Experiment gives SnSe (orthorhombic (GeS-type, Pnma)) a smallest direct gap of 1.07 eV (single crystal, 20 K, photoreflectance). At the HSEsol level, rocksalt SnSe shows a calculated min. direct gap of 0.183 eV.
Experimentally, bulk ZrI2 (β (WTe2 type), Pmn21) has a band gap of 0.1 eV (approximate, electrical). According to GLLB-SC, a freestanding sheet of β-ZrI₂ (2 layers thick) has a calculated min. direct gap of 0.757 eV.
At the DFT (PBE) level, the (010) Cd₂HgSeTe₂ surface (space group Imm2, #44) (4.6 Å slab) shows a calculated min. direct gap of 1.490 eV.
In the lab, bulk MgO (Fm-3m) shows a band gap of 7.8 eV (direct). According to HSE06@PBE, the (110) MgO surface (space group F-43m, #216) (6.4 Å slab) has a calculated min. direct gap of 4.793 eV.
According to HSE06@PBE, the (110) RhTaO₄ surface (space group I4₁md, #109) (9.5 Å slab) has a calculated min. direct gap of 2.236 eV.
At the HSE06@PBE level, the (11-20) surface of CdMgSTe (space group P3m1) (8.6 Å film) shows a calculated min. direct gap of 2.693 eV.
At the rev-vdW-DF2 level, a (010) film of YScInN3 (about 7 Å thick (on the ordered crystal's own axes)) shows a calculated min. direct gap of 1.341 eV.
According to HSEsol, ordered Hf₀.₇₅Ti₀.₂₅O₂ (space group Immm, #71) has a calculated min. direct gap of 4.280 eV.
According to PBE0@PBE, the (11-20) ordered AlP₀.₅Sb₀.₅ surface (space group R3m, #160) (16.6 Å slab) has a calculated min. direct gap of 2.182 eV.
At the HSEsol level, the (100) NaZnP surface (space group P4/nmm, #129) (8.0 Å slab) shows a calculated min. direct gap of 1.380 eV.
According to HSE03, ordered Cd₀.₅Zn₀.₅S (space group P3m1, #156) has a calculated min. direct gap of 2.375 eV.
At the HSE06 hybrid DFT level, the (11-20) surface of Ga2AlP2Sb (space group P3m1) (4.1 Å film) shows a calculated min. direct gap of 2.572 eV.
Experimentally, bulk SiO2 (P42/mnm) has an optical gap of 8.75 eV (single crystal, 290 K, optical absorption threshold). At the HSE06@PBE level, the (100) rutile-type SiO₂ surface (8.4 Å slab) shows a calculated min. direct gap of 6.743 eV.
According to PBE+D3(BJ), the (100) surface of InGa2As3 (space group Imm2) (10.2 Å film) has a calculated min. direct gap of 0.896 eV.
At the HSE06@PBE level, Na₃HF₂ (space group C2/m, #12) shows a calculated min. direct gap of 5.386 eV.
At the HSE06@PBE level, a (100)-oriented slab of InGaAlAs₃ (film thickness ca. 8 Å, Miller indices {100} referred to the underlying tetragonal lattice) shows a calculated min. direct gap of 1.779 eV.